| Crystal | Symmetry | System | expt. | Functional | Remark | Result |
|---|---|---|---|---|---|---|
| triclinic Mg8InTe6Se3 | P1 | - | - | HSEsol | - | volume 30.9 Å^3/atom |
| trigonal KSc6Zr2N9 | P-3m1 | - | - | DFT (r2SCAN) | - | net spin moment 0.00 μB per atom |
| trigonal LiHfSnP3 | P-3m1 | - | - | r²SCAN+rVV10 | - | D_calc 5.21 g/cm^3; energy relative to competing phases 91 meV per atom; crystal binding energy relative to isolated atoms 4.37 eV/atom; density of states at the Fermi level 0.07 per eV per atom |
| orthorhombic K3NbO3(O2) | Pnma | - | - | DFT (r2SCAN) | - | D_calc 2.97 g/cm^3; energy relative to competing phases 59 meV per atom; crystal binding energy relative to isolated atoms 4.66 eV/atom |
| cubic TaIrGe | F-43m | - | - | BEEF-vdW | - | net spin moment 0.00 μB per atom |
| orthorhombic CaTbGe3(001) | Pmmn | - | - | DFT (r2SCAN) | - | vacuum work function 2.23 eV |
| LiNd3SiS7 | P63 | - | - | DFT (r2SCAN) | - | formation energy -1.94 eV/atom |
| LaBiGeO6 | P312 | - | - | r²SCAN+rVV10 | - | net spin moment 0.00 μB per atom |
| tetragonal Fe4BSb2 | I4/mcm | - | - | DFT (r2SCAN) | the magnetic order is undecided | net spin moment 1.39 μB per atom |
| Rh5Ge3 | P-3m1 | (0001) surface | - | DFT (r2SCAN) | on (0001), next to Rh | r2SCAN energy of CH4 fragments coadsorbed on neighboring sites 0.41 eV |
| AlV2O4 | R-3m | - | - | DFT (r2SCAN) | - | Wulff-averaged surface energy 1.97 J m-2; degree of flatness of the equilibrium particle shape 1.01; degree of elongation of the equilibrium particle shape 1; sphericity of the Wulff shape 0.96; formation energy of a 5 nm nanoparticle -2.678 eV/atom |
| Sc4Ir5Ga | P4/mmm | (105) surface | - | DFT (r2SCAN) | - | surface energy 1.99 J m-2 |
| trigonal MnCu2P2(01-13) | P-3m1 | - | - | DFT (r2SCAN) | - | vacuum work function 4.99 eV |
| Ni4IrCu9Ga2 | Cmmm | - | - | RPBE | relaxed again to a volume 8% larger than its try's | DFT-RPBE adsorption energy E_ads of C 2.43 eV |
| cubic RhAlGe(111) | F-43m | - | - | DFT (r2SCAN) | - | surface energy 1.11 J m-2 |
| rhombohedral SrPdF6 | R-3 | - | - | hybrid DFT (HSE06) | - | computed minimum direct band gap 4.56 eV |
| SrZr2CN2 | P-3m1 | - | - | DFT (r2SCAN) | - | formation energy -1.35 eV/atom |
| Ta3PbC2S2 | P63/mmc | (0001) surface | - | DFT (r2SCAN) | - | surface energy 0.29 J m-2 |
| cubic Li3TaSe4(100) | I-43m | - | - | DFT (r2SCAN) | - | surface energy 0.18 J m-2 |
| tetragonal MgV2O4 | I41/a | - | MgV2O4 (tetragonally distorted spinel, I-4m2): ordered moment 0.47 μB (for V, neutron diffraction) | r²SCAN+U | - | largest atomic magnetic moment 1.51 Bohr magnetons; μ0M 0.00 T; energy of the lowest non-ferromagnetic order relative to the ferromagnetic state -24 meV per magnetic atom |
| orthorhombic Ir2Mo3O12 | Pbcn | - | - | r²SCAN+U | - | rigidity modulus 30 GPa; tensile modulus 75 GPa |
| orthorhombic Cu3PSe3S | Pmn21 | - | - | hybrid DFT (HSE06) | - | computed minimum direct band gap 1.39 eV; computed band gap with SOC 1.36 eV |
| Mg11Zn4InS16 | I4/mmm | - | - | DFT (r2SCAN) | - | D_calc 3.42 g/cm^3; energy relative to competing phases 108 meV per atom; crystal binding energy relative to isolated atoms 3.66 eV/atom; density of states at the Fermi level 0.07 per eV per atom |
| rhombohedral CsCu4As2 | R-3m | - | - | r²SCAN+rVV10 | - | bulk elastic modulus 65 GPa |
| KAlTe2 | I4/mcm | - | - | r²SCAN+rVV10 | - | volume 31.7 Å^3/atom |
| orthorhombic ThNi3 | Cmcm | - | - | r²SCAN+rVV10 | - | bulk elastic modulus 121 GPa |
| orthorhombic TaMoGaB3(010) | Cmcm | - | - | DFT (r2SCAN) | - | surface energy 1.25 J m-2 |
| rhombohedral Sc6SeO12 | R-3 | - | - | hybrid DFT (HSE06) | - | computed band gap 4.55 eV |
| triclinic Sr16Co7PdMo8O48 | P-1 | - | - | r²SCAN+U | - | net spin moment 0.29 μB per atom |
| orthorhombic Cu7S4 | Pnma | - | volume 15.48 Å³/atom (diffraction) | DFT (r2SCAN) | - | volume 15.2 Å^3/atom |
| tetragonal SrCo7Si3 | P4/nmm | - | - | DFT (r2SCAN) | - | D_calc 6.31 g/cm^3; energy relative to competing phases 3 meV per atom; crystal binding energy relative to isolated atoms 4.74 eV/atom; density of states at the Fermi level 0.36 per eV per atom |
| trigonal ScAlN2(10-12) | P3m1 | - | - | DFT (r2SCAN) | - | surface energy 1.86 J m-2 |